Computed values

When the trigonal KO₆RuTe (11-20) surface (No. 149) (10.4 Å film) is calculated with r2SCAN meta-GGA (remark: not the ground state), the surface energy γ is 0.6 J/m². When the (100) surface of YCuAs2 (I4/mmm) (7.7 Å film) is calculated with r2SCAN meta-GGA, the surface energy γ is 1.1 J/m². When monoclinic Au₂Cu₂PdZn₂ (No. 12) is calculated with optB88-vdW (remark: doubtful: it includes the strain energy of another functional's geometry), the ΔE_f is -0.2 eV per atom. We ran r2SCAN meta-GGA on the orthorhombic Hf₂N (010) surface (No. 58) (10.9 Å film) and found that its work function φ is 3.7 eV. When the Ir(Pt) defect in orthorhombic CoPtTiW (No. 47) (1 in 8) is calculated with r2SCAN meta-GGA, the substitutional energy is 0.2 eV. We ran r2SCAN meta-GGA on tetragonal Ge₂Pd₇Sc (No. 139) and found that its N(E) within ~0.2 eV of E_F is 0.315 states/eV per atom. When the rhombohedral La₂LiO₆Ta (11-20) surface (No. 148) (11.3 Å film) is calculated with mBEEF (remark: doubtful: it includes the strain energy of another functional's geometry), the surface energy γ is 0.7 J/m². When the V(Ni)[0] defect in tetragonal Ni₂Rh₃ (No. 139) (25-atom cell, Ni-rich) is calculated with r2SCAN meta-GGA, the defect formation enthalpy ΔH_f is 1.5 eV. When the cubic In₂Pd (111) surface (No. 225) (14.7 Å film) is calculated with DFT (PBEsol), the N(E) within ~0.2 eV of E_F is 0.388 states/eV per atom. When the Sn(Mg) defect in cubic MgTe (No. 216) (1 in 27) is calculated with HSE06 hybrid DFT, the calculated largest eigenvalue gap in the neighborhood of the Fermi level is 1.832 eV and the calculated ε(lowest unoccupied) − ε(highest occupied) is 1.832 eV. When undoped MgTe (F-43m) is measured, the band gap is 3.5 eV (quoted in the Experimental column of Table 1). When a neutral Ag vacancy in Ag4SnBi (F-43m) (24-atom cell) is calculated with r2SCAN meta-GGA, the N(E) within ~0.4 eV of E_F is 0.350 states/eV per atom. When the orthorhombic Cr₂GaSe₈V₂ (110) surface (No. 44) (10.1 Å film) is calculated with HSEsol, the maximum atom-resolved spin moment is 3.099 μ_B. We ran r²SCAN+SOC on the hexagonal InLaRu (10-10) surface (No. 189) (19.3 Å film) and found that its N(E) within ~0.2 eV of E_F is 0.589 states/eV per atom. When the (11-20) surface of Cs2K2CdP2 (R-3m) (5.8 Å film) is calculated with DFT (PBEsol), the ionisation energy is 2.1 eV. We ran DFT (PBEsol) on a (110) thin film of TiV₅ (about 14 Å thick ({211} on the underlying cubic axes)) and found that its lattice constant a is 4.980 Å, its lattice constant b is 4.993 Å, its ⟨d_NN⟩ is 2.437 Å and its z_max − z_min of the atomic positions is 12.87 Å. We ran r²SCAN+SOC on a neutral N vacancy (site 4 of 4) in Zr8CN7 (P4/mmm) (32-atom cell) and found that its N(E) within ~0.4 eV of E_F is 0.314 states/eV per atom. When the tetragonal MoNb₂Zr (110) surface (No. 123) (9.1 Å film) is calculated with HSE06 hybrid DFT, the N(E) within ~0.2 eV of E_F is 0.682 states/eV per atom. When the Heusler MnRu₂Sn (110) surface (6.5 Å film) is calculated with r2SCAN meta-GGA (remark: not the ground state; doubtful), the spin polarisation of the electronic states near the Fermi level is 27.83 %. We ran r2SCAN meta-GGA on the (101) surface of MoSi2-type Au2Al (I4/mmm) (9.3 Å film) and found that its surface energy γ is 1.2 J/m². We ran HSE06+D3(BJ) on Hf3Ti3TeS5Se6 (P31m) (middle pair) (remark: doubtful: it includes the strain energy of another functional's geometry) and found that its binding energy E_b of the defect pair (negative for attraction) is -0.479 eV. When Ta2AlC MAX phase (P63/mmc) is calculated with r2SCAN meta-GGA, the N(E) within ~0.4 eV of E_F is 0.296 states/eV per atom. When the monoclinic ordered Rb₀.₄Na₀.₆Br (010) surface (No. 12) (8.9 Å film) is calculated with HSE12s, the calculated band gap E_g is 4.7 eV. When trigonal Mo₃Nb₄V₂ (No. 164) is calculated with PET-OMat-S (machine-learned potential) (remark: without LO-TO splitting), the highest phonon wavenumber at q = 0 (without LO–TO splitting) is 245 cm^-1. When a neutral B interstitial in Sr3Zn8Ga3 (C2/m) (28-atom cell) is calculated with r2SCAN meta-GGA, the maximum host-atom displacement Δr_max is 1.864 Å.